First-principles data

[PBE] TaNbC in P3m1, P3m1 order with 17% unlike pairs: DOS within ~0.4 eV of EF = 0.374 states/eV per atom
[PBEsol] PdNi2GeSi2 in P4mm, at 4 GPa: DOS within ~0.4 eV of EF = 0.288 states/eV per atom
[r2SCAN+SOC] HfWVC3 in P-3m1, no. 164, P-3m1 configuration, 0% heteroatomic pairs: DOS within ~0.4 eV of EF = 0.416 states/eV per atom
[r²SCAN] InB5N2Sb4 in P3m1, no. 156: DOS within ~0.4 eV of EF = 0.123 states/eV per atom
[LDA] ZnFe2Se4 in Fd-3m, no. 227: DOS within ~0.4 eV of EF = 0.986 states/eV per atom, spin polarisation of the electronic states near the Fermi level = -67.28 %, maximum spin magnetic moment on a single atom = 1.072 Bohr magnetons
[WC] PdAu4Cu3Sn4 in C2/m, -1.6% uniaxial strain along [010]: DOS within ~0.4 eV of EF = 0.353 states/eV per atom
[r2SCAN+SOC] In2As4N3Sb3 in P3m1, no. 156: DOS within ~0.4 eV of EF = 0.404 states/eV per atom
[PBE] NaVO2 in C2/m, no. 12, lattice fixed to that of NaCrO2: DOS within ~0.4 eV of EF = 0.627 states/eV per atom, maximum spin magnetic moment on a single atom = 1.334 Bohr magnetons [lab value: unstrained NaVO2 (C2/m): ordered moment 0.98 μB (powder, for V)]
[PBE] NbTaV2O8 in Pm, no. 6: DOS within ~0.4 eV of EF = 0.397 states/eV per atom, spin polarisation of the electronic states near the Fermi level = 75.14 %, maximum spin magnetic moment on a single atom = 1.766 Bohr magnetons
[r2SCAN+rVV10] PbSi2S in Cm, no. 8, at a pressure of 1.5 GPa: DOS within ~0.4 eV of EF = 0.265 states/eV per atom
[optB88-vdW] ZrPtS2Se2 in P-3m1, no. 164: DOS within ~0.4 eV of EF = 0.152 states/eV per atom
[PBEsol] LaThW2B8 in Amm2, no. 38, under biaxial strain of +1.5% in the (001) plane, other dimensions fixed: DOS within ~0.4 eV of EF = 0.251 states/eV per atom, E_strained − E_unstrained = 8.831 meV/atom, avg. in-plane stress (+ = tension) = 7.988 GPa
[PBEsol] MgCuO2 in P3m1, no. 156, P3m1 configuration, 25% heteroatomic pairs: DOS within ~0.4 eV of EF = 0.564 states/eV per atom, spin polarisation of the electronic states near the Fermi level = -23.68 %, maximum spin magnetic moment on a single atom = 0.392 Bohr magnetons
[LDA] NbTi3O8 in Pmm2, no. 25: DOS within ~0.4 eV of EF = 0.481 states/eV per atom
[PBE] TiRuNi2Si8 in Cmmm, no. 65, at a pressure of 16 GPa: DOS within ~0.4 eV of EF = 0.279 states/eV per atom
[PBEsol] Ta5NbN6 in P-6, -2.4% uniaxial strain along [11-20]: DOS within ~0.4 eV of EF = 0.108 states/eV per atom, E_strained − E_unstrained = 9.467 meV/atom, σ_uniaxial (tensile > 0) = -10.91 GPa
[PBEsol+SOC] Ta6AlSiC4 in P-6m2, no. 187: DOS within ~0.4 eV of EF = 0.327 states/eV per atom
[r²SCAN] AgTlBi2O7 in I-4m2, no. 119, at a pressure of 2.5 GPa: DOS within ~0.4 eV of EF = 0.278 states/eV per atom
[MS2] CoNi3Si8 in Pm-3m, no. 221, (110) biaxial strain, ε = -0.8% (remark: doubtful): DOS within ~0.4 eV of EF = 0.147 states/eV per atom
[PBEsol] Ge3HfSn2S9 in Cmmm, no. 65 (remark: doubtful): DOS within ~0.4 eV of EF = 0.360 states/eV per atom
[PBE] Hf2VC3 in P21/m, no. 11: DOS within ~0.4 eV of EF = 0.338 states/eV per atom, relative energy E_rel (reference: P2/m ordering) = -30.72 meV/atom
[PBEsol] TiCo6Al6 in P6/mmm, no. 191: DOS within ~0.4 eV of EF = 1.108 states/eV per atom, spin polarisation of the electronic states near the Fermi level = -20.80 %, maximum spin magnetic moment on a single atom = 0.295 Bohr magnetons
[PBEsol] C14 TiFe2: DOS within ~0.4 eV of EF = 1.302 states/eV per atom, spin polarisation of the electronic states near the Fermi level = -10.01 %, maximum spin magnetic moment on a single atom = 0.869 Bohr magnetons [lab value: ordered moment 1.4 μB (for Fe, the largest, on the 6h site, at 4 K)]
[r²SCAN] ZrWO2 in P-6, no. 174: DOS within ~0.4 eV of EF = 0.514 states/eV per atom